Calculated properties

| Formula | Symmetry | Theory | Result | experimental value |
|---|---|---|---|---|
| LiBeSb | F-43m | r²SCAN+rVV10 | V/N 16.8 Å³/atom | LiBeSb (P63mc): volume 16.78 Å³/atom (diffraction) |
| K2Li2SiSe4 | P2/c | r2SCAN | highest Γ-point phonon frequency without LO–TO splitting 449 cm⁻¹; strongest Raman mode frequency 219 cm⁻¹; Raman scattering efficiency of the strongest peak above 50 cm⁻¹ 402.5 10⁻⁹ per cm and steradian; total Raman efficiency S_tot for shifts above 50 cm⁻¹ without LO lines 880.5 10⁻⁹ per cm and steradian; integrated intensity of the dominant Raman line normalised to the sum over all lines above 50 cm⁻¹ (LO lines excluded) 46 % | - |